Ag3CuIn [Pnma], (100) surface, 7.0 Å film / r2SCAN+D3(BJ)-ATM / D(E) averaged from about 0.2 eV below to about 0.2 eV above E_F 0.300 states/eV per atom
YCuMnTe3 [Cmcm], sheet, 1 layer / hybrid DFT (HSE06) / maximum site-projected spin moment 4.505 μB
BaNi3 [R-3m], (11-20) surface, 4.1 Å film / DFT (LDA) / theoretical E_g 0.00 eV
Ti5Co6Ni [No. 71], (001) facet, 5.9-Å-thick slab / DFT (r2SCAN) / mean nearest-neighbour distance 2.400 Å / distance between the top and bottom atomic planes of the slab 4.410 Å / min. internuclear distance 2.334 Å
tetragonal NiCr2O4 / DFT-PBEsol (remark: doubtful: the cells may be in different spin or electronic states, so their differences needn't come from the stated change) / D(E) averaged from about 0.4 eV below to about 0.4 eV above E_F 0.509 states/eV per atom / spin polarization near the Fermi level 96.87 % / maximum site-projected spin moment 2.369 μB; vs measured: NiCr2O4 (Fddd): ordered moment = 1.83 μB (for Ni, 2 K, neutron powder diffraction)
ordered GaP0.625Sb0.375 [No. 146], neutral P on the Sb site (P(Sb)), 32-atom supercell, elemental reference states / PET-MAD-S 1.6 (machine-learned potential) / formation energy E_f -0.62 eV
Pd2CuSn [No. 123] / vdW-DF-cx / D(E) averaged from about 0.4 eV below to about 0.4 eV above E_F 0.409 states/eV per atom
SrCu2O2 [No. 70], substitutional Se on the Cu site (Se(Cu)), 1 of 12 replaced / mBEEF / total spin magnetic moment of the cell 1 μB / maximum site-projected spin moment 0.285 μB